Relaxed structures from a DFT study of Nb on As's site in As2Se3 (C2/m)

They can include metastable forms and reference structures, such as a clean host or a free molecule. Learned potentials proposed many of the starting structures, and made any amorphous part.

A periodic cell (As39NbSe60, charge -1, atomic moments summing to 0.7 μB), relaxed in r2SCAN+rVV10:
100
Lattice="-13.6814 0 -0.0324 -6.0329 9.333 -9.487 -6.0329 -9.333 -9.487" pbc="T T T"
Se -13.845 -0.032 -18.679
As -16.116 0.113 -17.509
Se -11.821 -1.86 -16.198
Se -18.709 -0.011 -16.238
Se -11.772 1.842 -16.233
Se -15.3 1.856 -15.929
Se -22.225 -0.005 -15.82
Se -15.407 -1.826 -15.73
As -10.851 -3.754 -14.838
As -17.653 -1.849 -14.837
As -10.77 -0.006 -14.842
As -10.795 3.732 -14.847
As -18.195 1.865 -14.708
As -20.567 1.884 -13.813
As -20.922 -1.95 -13.734
As -14.094 -3.736 -13.601
As -14.098 3.732 -13.572
As -14.101 -0.007 -13.55
Se -16.325 -3.718 -12.651
Se -9.449 -1.835 -12.672
Se -9.511 5.568 -12.685
Se -9.507 -5.626 -12.647
Se -16.34 0.005 -12.61
Se -16.324 3.707 -12.621
Se -9.633 1.791 -12.492
Se -19.928 -3.765 -12.312
Se -20.059 -0.025 -12.251
Se -19.915 3.735 -12.27
Se -13.09 -5.6 -12.243
Se -13.082 -1.849 -12.211
Se -13.08 5.579 -12.225
Se -13.126 1.849 -12.144
Nb -8.808 0.063 -10.974
As -8.717 -7.494 -10.775
As -15.521 -5.609 -10.788
As -8.725 -3.782 -10.754
As -15.555 -1.857 -10.793
As -15.536 1.852 -10.801
As -8.774 3.672 -10.797
As -15.555 5.566 -10.787
As -8.743 7.455 -10.751
Se -17.871 -5.613 -9.816
Se -11.044 -3.673 -9.825
Se -17.893 -1.883 -9.829
Se -17.92 1.867 -9.806
Se -17.886 5.601 -9.825
Se -11.059 7.4 -9.806
Se -11.01 -7.466 -9.744
Se -11.069 0.005 -9.66
Se -11.076 3.722 -9.707
Se -7.853 -1.824 -9.299
Se -14.646 -7.47 -9.189
Se -7.799 -5.588 -9.197
Se -14.671 -3.737 -9.157
Se -7.899 1.813 -9.222
Se -7.857 5.594 -9.192
Se -14.664 7.453 -9.159
Se -14.701 -0.009 -9.127
Se -14.693 3.724 -9.14
As -10.193 -1.898 -8.26
As -17.004 -7.471 -8.182
As -16.999 -3.737 -8.195
As -17.031 -0.003 -8.188
As -17.039 3.696 -8.205
As -10.205 5.638 -8.211
As -16.987 7.466 -8.19
As -10.176 1.862 -8.063
As -10.061 -5.739 -7.996
Se -12.661 -5.591 -6.742
Se -5.794 -3.75 -6.716
Se -12.567 -1.905 -6.72
Se -5.83 -0.013 -6.72
Se -12.609 1.87 -6.664
Se -5.819 3.734 -6.729
Se -12.607 5.612 -6.712
Se -16.21 -5.61 -6.328
Se -16.249 -1.868 -6.322
Se -16.268 1.853 -6.342
Se -16.243 5.587 -6.274
Se -9.348 -3.796 -6.218
Se -9.353 -0.003 -6.233
Se -9.355 3.752 -6.212
As -4.818 1.852 -5.358
As -11.587 -3.765 -5.326
As -4.8 -1.878 -5.348
As -11.585 -0.02 -5.32
As -11.591 3.752 -5.302
As -14.931 -3.748 -4.152
As -8.099 1.864 -4.156
As -8.06 -1.884 -4.115
As -14.909 -0.022 -4.118
As -14.919 3.692 -4.139
Se -10.295 -1.89 -3.17
Se -3.474 -0.003 -3.165
Se -10.308 1.858 -3.149
Se -13.908 -1.889 -2.774
Se -7.06 -0.008 -2.76
Se -13.888 1.841 -2.768
As -9.483 -0.01 -1.306
Se -11.832 -0.013 -0.32

A periodic cell (As39NbSe60, charge +1, atomic moments summing to 0.7 μB), relaxed in r2SCAN+rVV10:
100
Lattice="-13.6814 0 -0.0324 -6.0329 9.333 -9.487 -6.0329 -9.333 -9.487" pbc="T T T"
Se -13.867 0.003 -18.638
As -16.208 0.002 -17.664
Se -11.825 -1.858 -16.239
Se -18.665 -0.004 -16.235
Se -11.829 1.861 -16.24
Se -15.414 -1.872 -15.813
Se -22.264 0.004 -15.813
Se -15.422 1.858 -15.806
As -10.845 -3.743 -14.876
As -17.648 -1.871 -14.874
As -10.825 0.003 -14.876
As -17.661 1.866 -14.878
As -10.854 3.746 -14.88
As -20.927 -1.92 -13.665
As -20.88 1.946 -13.711
As -14.057 -3.734 -13.582
As -14.061 -0.001 -13.577
As -14.064 3.731 -13.588
Se -16.302 -3.734 -12.681
Se -16.306 -0.002 -12.673
Se -16.303 3.724 -12.669
Se -9.483 -5.607 -12.646
Se -9.441 -1.83 -12.609
Se -9.394 1.828 -12.633
Se -9.476 5.606 -12.641
Se -19.913 -3.75 -12.294
Se -19.992 0.018 -12.259
Se -19.901 3.769 -12.301
Se -13.07 -5.603 -12.217
Se -13.072 -1.862 -12.2
Se -13.07 1.855 -12.201
Se -13.073 5.595 -12.221
Nb -8.649 0.019 -10.864
As -8.705 -7.488 -10.79
As -15.534 -5.605 -10.804
As -8.71 -3.805 -10.767
As -15.533 -1.866 -10.807
As -15.526 1.865 -10.813
As -8.703 3.809 -10.8
As -15.532 5.595 -10.804
As -8.702 7.491 -10.79
Se -11.039 -7.468 -9.806
Se -17.879 -5.607 -9.83
Se -11.032 -3.743 -9.8
Se -17.889 -1.868 -9.832
Se -10.985 -0.018 -9.783
Se -17.881 1.879 -9.829
Se -11.024 3.729 -9.817
Se -17.875 5.604 -9.824
Se -11.039 7.466 -9.812
Se -14.665 -7.466 -9.178
Se -7.828 -5.61 -9.163
Se -14.672 -3.731 -9.179
Se -7.837 -1.849 -9.228
Se -14.674 -0.007 -9.172
Se -7.809 1.834 -9.25
Se -14.663 3.728 -9.182
Se -7.83 5.609 -9.167
Se -14.661 7.464 -9.178
As -17.001 -7.466 -8.206
As -10.169 -5.621 -8.155
As -17.015 -3.718 -8.221
As -10.153 -1.878 -8.164
As -17.005 0 -8.208
As -10.147 1.866 -8.18
As -17.006 3.72 -8.219
As -10.169 5.624 -8.17
As -16.997 7.471 -8.205
Se -12.614 -5.599 -6.765
Se -5.805 -3.738 -6.767
Se -12.598 -1.871 -6.751
Se -5.816 0.004 -6.77
Se -12.566 1.877 -6.781
Se -5.793 3.739 -6.763
Se -12.618 5.602 -6.754
Se -16.245 -5.594 -6.301
Se -9.379 -3.752 -6.294
Se -16.257 -1.861 -6.339
Se -9.368 -0.01 -6.317
Se -16.246 1.86 -6.337
Se -9.388 3.731 -6.315
Se -16.233 5.604 -6.29
As -11.61 -3.743 -5.369
As -4.82 -1.857 -5.403
As -11.602 -0.002 -5.387
As -4.805 1.86 -5.395
As -11.607 3.744 -5.369
As -14.893 -3.7 -4.151
As -8.041 -1.873 -4.107
As -14.887 0.002 -4.133
As -8.038 1.863 -4.104
As -14.904 3.713 -4.149
Se -10.28 -1.869 -3.187
Se -3.447 -0.003 -3.166
Se -10.277 1.863 -3.186
Se -13.885 -1.855 -2.765
Se -13.885 1.86 -2.771
Se -7.043 -0.005 -2.734
As -9.495 -0.005 -1.321
Se -11.84 -0.003 -0.331

A periodic cell (As39NbSe60), relaxed in r2SCAN+rVV10:
100
Lattice="-13.6814 0 -0.0324 -6.0329 9.333 -9.487 -6.0329 -9.333 -9.487" pbc="T T T"
Se -13.913 -0.014 -18.609
As -16.269 -0.026 -17.631
Se -11.825 -1.836 -16.231
Se -18.691 -0.006 -16.236
Se -11.822 1.878 -16.243
Se -15.485 -1.882 -15.809
Se -22.253 -0.006 -15.81
Se -15.447 1.852 -15.816
As -10.853 -3.742 -14.917
As -10.795 0.016 -14.868
As -17.672 1.866 -14.871
As -10.857 3.766 -14.891
As -17.719 -1.884 -14.849
As -14.111 -3.745 -13.603
As -14.051 -0.004 -13.573
As -20.796 2.183 -13.61
As -14.083 3.73 -13.585
As -20.825 -1.861 -12.977
Se -16.338 -3.736 -12.664
Se -16.296 0.011 -12.683
Se -16.319 3.743 -12.667
Se -9.496 -5.629 -12.608
Se -9.522 -1.858 -12.632
Se -9.308 1.804 -12.602
Se -9.494 5.624 -12.629
Se -19.878 4.028 -12.283
Se -13.093 -5.596 -12.242
Se -13.09 -1.876 -12.208
Se -19.698 0.6 -12.172
Se -13.063 1.869 -12.215
Se -13.089 5.595 -12.217
Se -19.947 -4.004 -11.957
Nb -8.272 -0.208 -11.104
As -8.776 -7.551 -10.75
As -15.553 -5.615 -10.792
As -15.562 -1.861 -10.836
As -15.538 1.891 -10.789
As -8.681 3.786 -10.788
As -15.551 5.61 -10.797
As -8.752 7.469 -10.754
As -8.748 -3.933 -10.745
Se -10.774 -0.044 -9.965
Se -17.902 -1.842 -9.862
Se -10.994 3.699 -9.854
Se -11.094 -7.491 -9.798
Se -17.877 -5.624 -9.798
Se -11.104 -3.768 -9.757
Se -17.86 1.921 -9.804
Se -17.873 5.614 -9.802
Se -11.067 7.449 -9.799
Se -7.784 1.775 -9.294
Se -14.661 -7.467 -9.173
Se -14.71 -3.719 -9.177
Se -7.779 -1.883 -9.239
Se -14.682 0.008 -9.184
Se -14.648 3.754 -9.176
Se -14.666 7.473 -9.171
Se -7.897 -5.641 -9.12
Se -7.857 5.613 -9.126
As -10.148 -1.85 -8.262
As -10.075 1.778 -8.308
As -16.985 -7.487 -8.157
As -17.044 -3.719 -8.231
As -17.016 0.034 -8.221
As -16.976 3.784 -8.162
As -16.988 7.483 -8.161
As -10.245 -5.613 -8.122
As -10.182 5.57 -8.137
Se -5.849 -3.736 -6.764
Se -12.592 -1.857 -6.836
Se -5.845 0.017 -6.804
Se -12.627 1.855 -6.817
Se -5.805 3.745 -6.819
Se -12.655 -5.597 -6.746
Se -12.655 5.579 -6.745
Se -16.301 -1.84 -6.352
Se -16.268 -5.55 -6.338
Se -9.418 -3.746 -6.325
Se -9.38 -0.01 -6.335
Se -16.277 1.875 -6.324
Se -9.378 3.726 -6.329
Se -16.254 5.62 -6.332
As -11.635 -3.698 -5.398
As -4.852 -1.845 -5.425
As -11.623 0.014 -5.447
As -4.851 1.868 -5.434
As -11.623 3.684 -5.427
As -14.907 -3.553 -4.149
As -8.062 -1.872 -4.102
As -14.925 0.034 -4.126
As -8.067 1.859 -4.112
As -14.869 3.694 -4.039
Se -10.293 -1.86 -3.172
Se -10.292 1.866 -3.178
Se -3.49 0.006 -3.136
Se -13.901 -1.769 -2.755
Se -7.059 -0.007 -2.74
Se -13.91 1.81 -2.735
As -9.517 -0.002 -1.305
Se -11.843 0.016 -0.309

A periodic cell (As19NbSe30), relaxed in r2SCAN+rVV10 with forces of up to 0.23 eV/Å left:
50
Lattice="-0.8078 0 9.4708 6.8407 -9.333 0.0162 6.8407 9.333 0.0162" pbc="T T T"
Se 5.545 -2.014 0.019
Se 5.087 -5.657 0.317
Se 4.971 1.669 0.299
Se 5.097 5.578 0.402
Se 11.873 0 0.487
As 3.311 -1.756 0.783
As 2.465 1.879 1.031
As 9.538 -0.019 1.344
As 9.602 3.692 1.256
As 9.596 -3.742 1.381
Se 7.015 -3.772 2.678
Se 6.912 -0.001 2.664
Se 6.995 3.792 2.661
Se 7.224 7.483 2.731
Se 7.034 -7.485 2.805
Se 10.159 -1.84 3.342
Se 10.129 1.835 3.329
Se 3.409 3.746 3.33
Se 3.507 -3.791 3.431
Se 3.47 0.016 3.477
As 7.88 -1.874 4.031
As 7.834 1.897 4.022
As 8.032 -5.613 4.149
As 8.025 5.614 4.144
As 1.141 -0.03 4.171
As 4.6 -5.616 5.123
As 4.51 1.651 5.138
As 4.624 -1.978 5.222
As 11.706 -0.03 5.473
As 4.948 5.575 5.478
Se 9.525 -3.736 6.446
Se 2.497 -1.94 6.403
Se 9.467 -0.069 6.423
Se 9.356 3.652 6.401
Se 5.739 -3.859 6.508
Se 2.518 1.791 6.486
Se 5.743 -7.482 6.748
Se 5.464 -0.063 6.728
Se 5.773 3.769 6.843
Se 5.871 7.478 6.831
As 3.507 -3.986 8
As 3.514 3.816 8.1
As 10.31 1.736 8.159
As 10.324 -1.871 8.269
Nb 3.314 -0.156 8.287
Se 0.73 0.29 8.976
Se 7.844 -5.48 9.213
Se 7.974 -1.884 9.201
Se 7.879 1.878 9.23
Se 8.074 5.694 9.166

A periodic cell (As19NbSe30, charge -2), relaxed in r2SCAN+rVV10 with forces of up to 0.27 eV/Å left:
50
Lattice="-0.8078 0 9.4708 6.8407 -9.333 0.0162 6.8407 9.333 0.0162" pbc="T T T"
Se 5.061 1.7 0.138
Se 5.097 -1.916 0.187
Se 5.018 -5.66 0.299
Se 4.943 5.59 0.325
Se 11.772 -0.086 0.357
As 2.823 1.66 1.232
As 9.472 -3.807 1.297
As 2.807 -1.904 1.252
As 9.447 -0.015 1.339
As 9.534 3.813 1.403
Se 7.118 -7.58 2.75
Se 6.99 -3.823 2.714
Se 6.978 -0.021 2.683
Se 7.068 3.793 2.69
Se 7.162 7.463 2.841
Se 3.533 -3.739 3.236
Se 10.135 -1.917 3.176
Se 3.585 -0.06 3.161
Se 10.213 1.795 3.24
Se 3.46 3.743 3.182
As 8.059 -5.684 4.049
As 7.938 1.884 3.987
As 7.895 -1.915 4.062
As 1.364 -0.022 4.095
As 8.197 5.677 4.206
As 5.026 2.19 5.315
As 4.634 5.712 5.302
As 11.58 -0.015 5.406
As 4.942 -5.697 5.476
As 4.993 -1.309 5.917
Se 9.272 -3.771 6.321
Se 9.336 -0.034 6.3
Se 2.783 1.793 6.252
Se 9.477 3.633 6.302
Se 2.188 -1.948 6.52
Se 5.819 4.022 6.67
Se 5.646 7.455 6.729
Se 5.794 -7.662 6.805
Se 5.773 -3.983 6.855
Se 6.078 0.609 6.889
Nb 3.688 -0.236 7.736
As 3.39 -3.834 8.041
As 10.039 -1.861 8.138
As 3.331 3.74 8.189
As 10.155 1.829 8.27
Se 7.89 -5.72 9.125
Se 1.281 -0.089 9.07
Se 7.752 -1.892 9.174
Se 7.839 1.899 9.238
Se 7.863 5.547 9.246

A periodic cell (As39NbSe60, charge -2), relaxed in r2SCAN+rVV10:
100
Lattice="-13.6814 0 -0.0324 -6.0329 9.333 -9.487 -6.0329 -9.333 -9.487" pbc="T T T"
Se -13.911 -0.022 -18.61
As -16.254 0.017 -17.64
Se -18.696 0.02 -16.238
Se -11.848 1.871 -16.241
Se -11.812 -1.87 -16.122
Se -15.503 -1.887 -15.809
Se -22.274 0.018 -15.83
Se -15.433 1.836 -15.787
As -17.662 1.89 -14.892
As -10.881 3.761 -14.908
As -10.735 -3.712 -14.768
As -17.738 -1.869 -14.84
As -10.791 0.01 -14.823
As -14.201 -3.752 -13.624
As -14.12 -0.001 -13.587
As -20.707 2.147 -13.61
As -14.105 3.727 -13.591
As -20.993 -1.247 -13.095
Se -9.463 -5.663 -12.681
Se -16.422 -3.748 -12.656
Se -16.351 0.026 -12.671
Se -9.303 1.877 -12.685
Se -16.321 3.743 -12.641
Se -9.507 5.614 -12.643
Se -9.879 -1.945 -12.518
Se -13.141 -5.586 -12.267
Se -19.852 4.001 -12.28
Se -13.209 -1.889 -12.191
Se -13.079 1.85 -12.234
Se -13.097 5.599 -12.23
Se -19.958 -3.976 -12.129
Se -19.653 0.585 -12.071
Nb -8.445 -0.165 -11.205
As -8.622 -3.77 -10.976
As -15.609 -1.856 -10.864
As -15.599 -5.619 -10.792
As -8.704 3.754 -10.779
As -15.564 5.594 -10.763
As -8.769 7.468 -10.764
As -8.719 -7.486 -10.75
As -15.54 1.903 -10.739
Se -10.902 -0.054 -9.916
Se -11.009 3.683 -9.88
Se -11.073 -7.461 -9.811
Se -17.924 -5.636 -9.831
Se -11.076 -3.767 -9.782
Se -17.976 -1.838 -9.849
Se -17.852 1.96 -9.755
Se -17.875 5.593 -9.764
Se -11.076 7.458 -9.79
Se -7.805 -1.883 -9.327
Se -7.846 1.751 -9.317
Se -14.696 -7.464 -9.173
Se -7.865 -5.621 -9.191
Se -14.753 -3.722 -9.196
Se -14.71 -0.025 -9.176
Se -14.634 3.748 -9.155
Se -7.869 5.6 -9.108
Se -14.687 7.484 -9.144
As -17.09 -3.714 -8.252
As -10.137 -1.891 -8.318
As -10.124 1.732 -8.313
As -17.036 -7.479 -8.164
As -10.193 -5.541 -8.22
As -17.055 0.012 -8.217
As -16.98 3.78 -8.084
As -10.187 5.575 -8.132
As -17.006 7.489 -8.126
Se -12.643 -5.58 -6.779
Se -5.88 -3.734 -6.768
Se -12.633 -1.875 -6.807
Se -5.861 0.01 -6.783
Se -12.652 1.833 -6.797
Se -5.75 3.746 -6.759
Se -12.67 5.583 -6.733
Se -16.294 -5.562 -6.366
Se -16.323 -1.866 -6.376
Se -9.393 -3.748 -6.315
Se -9.396 -0.007 -6.325
Se -16.271 1.836 -6.318
Se -9.41 3.734 -6.297
Se -16.191 5.654 -6.284
As -11.636 -3.717 -5.426
As -4.869 -1.849 -5.416
As -11.644 -0.018 -5.441
As -4.833 1.864 -5.401
As -11.654 3.682 -5.409
As -14.915 -3.597 -4.146
As -8.098 -1.877 -4.11
As -14.924 -0.013 -4.104
As -8.113 1.856 -4.129
As -14.797 3.682 -4.064
Se -10.317 -1.88 -3.16
Se -10.331 1.849 -3.173
Se -3.496 -0.031 -3.148
Se -13.912 -1.827 -2.737
Se -7.089 0.003 -2.746
Se -13.913 1.74 -2.724
As -9.544 -0.006 -1.301
Se -11.87 -0.015 -0.307

A periodic cell (As19NbSe30, charge -2), relaxed in r2SCAN+rVV10:
50
Lattice="-0.8078 0 9.4708 6.8407 -9.333 0.0162 6.8407 9.333 0.0162" pbc="T T T"
Se 5.104 1.748 0.154
Se 5.08 -1.911 0.255
Se 11.784 -0.09 0.316
Se 4.899 5.59 0.274
Se 4.996 -5.629 0.355
As 9.414 -3.762 1.203
As 2.772 -1.903 1.268
As 2.875 1.752 1.366
As 9.557 0.146 1.534
As 9.598 3.639 1.535
Se 6.962 3.791 2.607
Se 7.246 -7.508 2.708
Se 6.993 -3.778 2.813
Se 6.97 0.08 2.793
Se 7.149 7.517 2.78
Se 10.454 1.829 3.059
Se 3.523 3.77 3.144
Se 10.184 -1.851 3.24
Se 3.607 -0.024 3.231
Se 3.473 -3.824 3.26
As 8.161 -5.638 4.098
As 7.966 -1.881 4.122
As 1.387 0.016 4.117
As 8.035 5.599 4.052
As 7.531 2.006 4.187
As 5.243 2.158 5.245
As 4.751 5.745 5.334
As 11.565 0.015 5.419
As 4.796 -5.629 5.5
As 4.772 -1.822 6.009
Se 9.354 -3.777 6.241
Se 2.372 -1.891 6.273
Se 9.313 0.034 6.33
Se 2.586 1.688 6.438
Se 9.364 3.677 6.391
Se 5.775 -7.554 6.748
Se 5.89 4.033 6.679
Se 5.723 7.542 6.739
Se 5.928 0.497 6.782
Se 5.78 -4.004 6.984
Nb 3.567 -0.164 7.824
As 3.321 3.639 8.121
As 10.015 -1.858 8.186
As 10.077 1.778 8.21
As 3.28 -3.937 8.287
Se 7.753 -1.956 9.121
Se 7.889 -5.724 9.174
Se 1.256 -0.075 9.189
Se 7.83 1.872 9.234
Se 7.821 5.608 9.276

A periodic cell (As39NbSe60, charge -2), relaxed in r2SCAN+rVV10:
100
Lattice="-13.6814 0 -0.0324 -6.0329 9.333 -9.487 -6.0329 -9.333 -9.487" pbc="T T T"
Se -13.858 -0.047 -18.739
As -16.127 0.107 -17.502
Se -11.841 -1.835 -16.285
Se -11.761 1.876 -16.282
Se -18.661 0.06 -16.183
Se -15.201 1.818 -15.993
Se -15.44 -1.862 -15.781
Se -22.256 0.024 -15.842
As -10.888 -3.741 -14.955
As -10.797 0.012 -14.9
As -10.767 3.765 -14.867
As -17.651 -1.841 -14.806
As -18.001 1.939 -14.702
As -20.289 1.975 -13.686
As -14.167 -3.74 -13.625
As -14.078 0.01 -13.563
As -14.073 3.737 -13.573
As -21.311 -1.693 -13.226
Se -9.564 -5.629 -12.666
Se -16.391 -3.719 -12.667
Se -16.317 0.058 -12.658
Se -9.472 5.554 -12.741
Se -9.446 1.679 -12.584
Se -16.288 3.748 -12.602
Se -9.896 -1.976 -12.542
Se -13.126 -5.581 -12.277
Se -20.121 -3.678 -12.152
Se -13.179 -1.864 -12.179
Se -13.065 1.863 -12.192
Se -19.835 3.957 -12.248
Se -13.047 5.592 -12.239
Se -19.649 0.432 -12.014
Nb -8.553 -0.136 -11.212
As -8.691 3.643 -10.883
As -8.755 -7.509 -10.798
As -15.55 -5.609 -10.794
As -15.6 -1.836 -10.85
As -15.492 1.91 -10.762
As -15.523 5.615 -10.787
As -8.785 7.458 -10.794
As -8.808 -3.853 -10.739
Se -17.894 -5.601 -9.834
Se -17.944 -1.832 -9.831
Se -10.915 -0.042 -9.822
Se -17.84 1.946 -9.795
Se -11.008 3.662 -9.823
Se -17.843 5.619 -9.824
Se -11.086 7.393 -9.826
Se -11.038 -7.466 -9.748
Se -11.143 -3.731 -9.69
Se -7.84 -1.899 -9.335
Se -7.825 1.725 -9.348
Se -14.644 -7.437 -9.206
Se -7.82 -5.599 -9.237
Se -14.703 -3.707 -9.198
Se -14.684 -0.026 -9.17
Se -7.878 5.578 -9.237
Se -14.616 3.756 -9.137
Se -14.65 7.502 -9.149
As -10.202 -1.903 -8.289
As -10.211 5.612 -8.252
As -17.015 -7.462 -8.173
As -17.022 -3.729 -8.224
As -17.029 0.013 -8.244
As -10.08 1.786 -8.248
As -16.962 3.754 -8.168
As -16.98 7.496 -8.191
As -10.079 -5.731 -8.006
Se -5.806 3.708 -6.875
Se -12.617 -5.575 -6.765
Se -12.563 -1.862 -6.779
Se -5.832 -0.01 -6.793
Se -12.591 1.858 -6.782
Se -5.81 -3.753 -6.736
Se -12.636 5.628 -6.71
Se -16.217 -5.583 -6.398
Se -16.275 -1.849 -6.362
Se -9.341 -3.78 -6.258
Se -9.338 -0.004 -6.258
Se -16.268 1.88 -6.326
Se -9.359 3.75 -6.254
Se -16.28 5.655 -6.323
As -11.577 -3.714 -5.385
As -4.816 -1.853 -5.399
As -11.579 0.022 -5.396
As -4.849 1.873 -5.442
As -11.604 3.729 -5.397
As -14.864 -3.65 -4.17
As -8.11 1.866 -4.175
As -8.039 -1.864 -4.117
As -14.932 0.045 -4.141
As -14.979 3.799 -4.115
Se -10.261 -1.878 -3.161
Se -3.502 0.013 -3.189
Se -10.307 1.863 -3.162
Se -13.916 -1.797 -2.784
Se -7.043 0.013 -2.779
Se -13.92 1.905 -2.807
As -9.493 0.023 -1.308
Se -11.832 0.013 -0.359

A periodic cell (As19NbSe30, charge -4), relaxed in r2SCAN+rVV10 with forces of up to 0.11 eV/Å left:
50
Lattice="-0.8078 0 9.4708 6.8407 -9.333 0.0162 6.8407 9.333 0.0162" pbc="T T T"
Se 5.06 -1.716 0.14
Se 5.117 1.908 0.18
Se 4.884 -5.628 0.288
Se 11.811 0.106 0.282
Se 5.08 5.642 0.263
As 2.837 1.927 1.226
As 9.421 3.788 1.203
As 2.851 -1.65 1.327
As 9.646 -3.731 1.484
As 9.579 -0.188 1.578
Se 7.106 -3.864 2.668
Se 7.032 -0.123 2.788
Se 7.001 3.805 2.809
Se 7.246 7.599 2.795
Se 7.214 -7.476 2.891
Se 3.537 -3.723 3.129
Se 10.525 -1.824 3.066
Se 3.662 0.018 3.209
Se 10.144 1.887 3.248
Se 3.608 3.756 3.283
As 7.919 1.906 4.128
As 8.194 5.696 4.103
As 8.255 -5.684 4.237
As 7.652 -2.037 4.187
As 1.447 0.039 4.177
As 5.349 -2.208 5.183
As 4.626 -5.706 5.286
As 11.433 0.033 5.355
As 4.89 5.686 5.445
As 4.877 1.251 5.925
Se 9.425 -3.662 6.348
Se 9.218 -0.012 6.332
Se 9.25 3.815 6.261
Se 2.531 -1.754 6.429
Se 2.133 1.947 6.498
Se 5.898 -4.067 6.633
Se 5.604 -7.485 6.662
Se 5.729 7.686 6.718
Se 5.82 4.03 6.803
Se 6.031 -0.619 6.915
Nb 3.606 0.171 7.734
As 3.236 -3.576 8.08
As 3.442 3.862 8.071
As 10.151 -1.797 8.238
As 9.984 1.875 8.198
Se 1.234 0.118 9.157
Se 7.729 1.969 9.152
Se 7.857 5.736 9.166
Se 7.929 -5.566 9.268
Se 7.87 -1.928 9.293

A periodic cell (As39NbSe60, charge -4), relaxed in r2SCAN+rVV10:
100
Lattice="-13.6814 0 -0.0324 -6.0329 9.333 -9.487 -6.0329 -9.333 -9.487" pbc="T T T"
Se -13.863 0.019 -18.702
As -16.097 -0.201 -17.486
Se -11.837 -2.085 -16.499
Se -18.701 -0.085 -16.16
Se -11.909 2.004 -16.117
Se -15.184 -1.929 -16.006
Se -22.432 0.009 -15.716
Se -15.489 1.817 -15.716
As -10.941 -3.755 -14.976
As -10.862 3.892 -14.861
As -17.714 1.819 -14.764
As -17.991 -1.971 -14.71
As -10.921 0.256 -14.68
As -20.301 -1.988 -13.737
As -14.235 -0.032 -13.656
As -14.28 3.759 -13.729
As -14.093 -3.772 -13.57
As -21.417 1.409 -13.149
Se -10.186 1.774 -12.777
Se -9.531 -5.572 -12.722
Se -16.446 -0.086 -12.68
Se -16.468 3.753 -12.696
Se -9.438 5.621 -12.711
Se -16.332 -3.795 -12.626
Se -9.55 -1.849 -12.59
Se -13.128 5.562 -12.371
Se -19.875 -3.91 -12.253
Se -13.065 -5.613 -12.228
Se -13.144 -1.873 -12.247
Se -13.334 1.834 -12.23
Se -19.753 -0.347 -12.084
Se -19.862 3.988 -12.093
Nb -8.669 0.11 -11.26
As -8.84 -3.604 -10.974
As -15.66 1.862 -10.895
As -8.45 3.706 -10.853
As -8.762 7.483 -10.861
As -15.611 -5.654 -10.775
As -15.565 -1.914 -10.782
As -15.519 5.669 -10.755
As -8.757 -7.438 -10.71
Se -11.069 -7.401 -9.793
Se -17.889 -5.625 -9.811
Se -11.079 -3.701 -9.807
Se -17.897 -1.928 -9.814
Se -11.014 0.016 -9.844
Se -18.03 1.853 -9.822
Se -11.084 3.687 -9.827
Se -17.867 5.643 -9.835
Se -11.024 7.438 -9.807
Se -7.899 -1.732 -9.388
Se -7.836 1.792 -9.333
Se -7.825 5.507 -9.264
Se -14.747 0.029 -9.218
Se -14.728 3.672 -9.204
Se -14.602 7.438 -9.211
Se -7.894 -5.621 -9.141
Se -14.67 -3.738 -9.143
Se -14.726 -7.518 -9.04
As -10.237 1.926 -8.372
As -10.122 -1.755 -8.274
As -17.083 0.009 -8.259
As -10.212 -5.61 -8.248
As -16.984 -3.733 -8.152
As -17.058 3.719 -8.233
As -17.034 -7.495 -8.078
As -10.1 5.589 -8.134
As -17.198 7.441 -8.087
Se -5.814 -3.654 -6.811
Se -12.64 -1.862 -6.753
Se -12.613 1.846 -6.786
Se -5.86 3.636 -6.767
Se -12.665 5.529 -6.763
Se -12.673 -5.624 -6.666
Se -5.855 -0.028 -6.736
Se -16.26 -1.855 -6.358
Se -16.3 1.85 -6.37
Se -16.269 -5.603 -6.309
Se -9.377 -0.005 -6.276
Se -9.377 3.736 -6.321
Se -16.313 5.564 -6.349
Se -9.375 -3.736 -6.222
As -11.641 -3.736 -5.366
As -4.803 -1.847 -5.373
As -11.616 -0.017 -5.404
As -4.853 1.848 -5.394
As -11.609 3.692 -5.403
As -8.122 -1.858 -4.177
As -14.93 3.702 -4.167
As -14.786 -3.717 -4.075
As -14.906 0.039 -4.129
As -8.066 1.847 -4.092
Se -3.486 -0.002 -3.177
Se -10.301 1.868 -3.163
Se -10.313 -1.854 -3.13
Se -13.877 -1.746 -2.788
Se -7.05 -0.006 -2.768
Se -13.908 1.882 -2.787
As -9.512 -0.076 -1.204
Se -11.875 -0.025 -0.302

A periodic cell (As19NbSe30, charge -4), relaxed in r2SCAN+rVV10:
50
Lattice="-0.8078 0 9.4708 6.8407 -9.333 0.0162 6.8407 9.333 0.0162" pbc="T T T"
Se 5.231 1.749 0.062
Se 5.251 -1.967 0.182
Se 4.993 -5.667 0.255
Se 11.913 0.041 0.346
Se 5.143 5.645 0.322
As 2.91 -1.314 0.614
As 3 1.178 1.047
As 9.459 3.728 1.137
As 9.621 -3.674 1.309
As 9.632 -0.199 1.617
Se 7.027 -3.881 2.707
Se 6.978 -0.043 2.729
Se 7.056 3.781 2.728
Se 7.252 -7.51 2.926
Se 7.192 7.63 2.944
Se 3.528 -3.668 3.207
Se 10.306 -1.829 3.251
Se 10.235 1.87 3.31
Se 3.618 3.684 3.386
Se 3.712 -0.052 3.614
As 7.992 1.945 4.083
As 8.185 -5.638 4.194
As 7.316 -1.951 4.222
As 8.216 5.71 4.16
As 1.351 -0.028 4.343
As 4.9 -2.016 5.133
As 4.707 -5.62 5.208
As 4.748 1.717 5.222
As 11.477 -0.067 5.284
As 4.853 5.459 5.311
Se 9.36 3.724 6.247
Se 9.499 -3.701 6.35
Se 9.295 -0.066 6.386
Se 2.63 1.832 6.4
Se 2.348 -1.858 6.522
Se 5.668 -7.464 6.567
Se 5.849 -3.899 6.634
Se 5.874 3.805 6.694
Se 5.732 7.587 6.735
Se 5.555 -0.187 6.765
As 3.367 -3.834 8.1
Nb 3.199 -0.13 8.136
As 10.325 -1.808 8.168
As 10.129 1.751 8.156
As 3.391 3.886 8.17
Se 0.691 0.705 8.71
Se 7.885 5.466 9.053
Se 7.997 -5.446 9.232
Se 7.835 1.85 9.172
Se 7.93 -1.868 9.308
